## polarite (BiPd), -0.8% isotropic strain within the (100) plane
SevenNet-l3i5 (machine-learned potential) results
average volume per atom: 21.9 A^3/atom
expt.: unstrained BiPd (Cmc21): volume = 20.90 Å³/atom (diffraction)

## trigonal ordered Sc0.25In0.25Al0.5N (P3m1), -2.25% biaxial strain parallel to (11-20), zero out-of-plane strain
GW (G0W0@PBE) results
calculated minimum vertical band gap: 2.807 eV

## cubic Mg3 Sn1 (Pm-3m)
PBE results
average volume per atom: 22.8 A^3/atom

## marcasite FeS2 (Pnnm), +1% biaxial strain in the (001) plane
LDA results
maximum first-shell Fe–neighbour separation r_max: 2.203 Å
out-of-plane strain ε_⊥ for the (001) orientation: -0.538 %

## rhombohedral As1 Cd2 I1 (R3m)
PBE results
remark: doubtful: it includes the strain energy of another functional's geometry
E_f: -0.30 eV per atom

## Sr2MnSnO6 (I4/m)
PBE results
remark: doubtful: it includes the strain energy of another functional's geometry
E_f: -2.14 eV per atom

## rhombohedral As1 O8 P1 Pb3 (R3m)
rev-vdW-DF2 results
calculated band gap: 3.07 eV

## Fe2Co2Ni (R3m), -4.5% biaxial strain in the (0001) plane, other dimensions held
PBE results
mean density of states in a window of roughly ±0.2 eV centred on E_F: 1.184 states/eV per atom
spin polarization near the Fermi level: -17.06 %
largest local spin magnetic moment μ_spin: 1.959 μ_B
ΔE vs. the undeformed cell: 70.33 meV atom⁻¹
average in-plane normal stress (+ tensile, − compressive): -23.05 GPa

## FeB-type TiSi (Pnma), -2.4% isotropic strain within the (100) plane
PBE results
maximum first-shell Si–neighbour separation r_max: 2.780 Å
out-of-plane strain ε_⊥ for the (100) orientation: 2.271 %

## tetragonal N7 Nb4 Ta3 (I4/mmm), I4/mmm chemical order, 38% hetero-pairs
PBE results
crystal density: 11.10 g/cm^3
average nearest-neighbor distance: 2.189 Å
a-axis length: 3.108 Å
lattice parameter c: 31.37 Å

## IrAsI, sheet
r2SCAN results
mean density of states in a window of roughly ±0.2 eV centred on E_F: 0.748 states/eV per atom

## trigonal N2 Sc1 Y1 (P3m1)
PBE results
average volume per atom: 13.1 A^3/atom

## AlN (F-43m)
PBE+D3+SOC results
calculated minimum vertical band gap: 4.234 eV
expt.: AlN (F-43m): smallest direct gap = 5.93 eV (film, spectroscopic ellipsometry)

## monoclinic Ni1 Sb1 Se4 (P2/m)
RPBE results
mean density of states in a window of roughly ±0.2 eV centred on E_F: 0.482 states/eV per atom

## eta2-AlCu (C2/m), +1.2% biaxial strain in the (100) plane
PBE results
average volume per atom: 14.4 A^3/atom
expt.: unstrained AlCu (C2/m): volume = 14.03 Å³/atom (diffraction)

## monoclinic As2 Se3 (C2/m)
PET-OMat-S+D3(BJ) (machine-learned potential) results
remark: without LO-TO splitting
highest optical phonon frequency at Γ: 246 1/cm